Ac₂SH₄ (R3̄m), Vac_Ac⁰, 49-site supercell | PBEsol | largest local spin magnetic moment μ_spin: 0.045 μB
ZrTiSn, (001) film, about 8 Å thick (on the ordered crystal's own axes) | HSE06 | largest local spin magnetic moment μ_spin: 1.151 μB
rhombohedral BiFeO₃ | PBEsol+U | largest local spin magnetic moment μ_spin: 4.147 μB; vs experimental value: ordered moment 3.8 μB (for Fe, approximate)
VOBr₂ (Immm), atomically thin sheet, 1-layer slab | HSE06+D3(BJ) | largest local spin magnetic moment μ_spin: 0.904 μB
ZnReF₆ (R3̄) | SCAN | largest local spin magnetic moment μ_spin: 2.524 μB
Ba5Cr5O14 (P-3m1) | PBEsol+U+SOC (remark: not the ground state) | largest local spin magnetic moment μ_spin: 2.810 μB | highest atom-resolved orbital moment m_L in absolute value: 0.056 μB; vs experimental value: ordered moment 0.9 μB (5-layer polytype, for Cr, 5 K, neutron powder diffraction)
(101) Hf₄CoAg surface (P4/mmm), thickness t = 9.1 Å | r²SCAN (remark: doubtful) | largest local spin magnetic moment μ_spin: 1.395 μB
Mg₄Zn₁₁FeSe₈Te₈ (P3m1) | TM | largest local spin magnetic moment μ_spin: 3.265 μB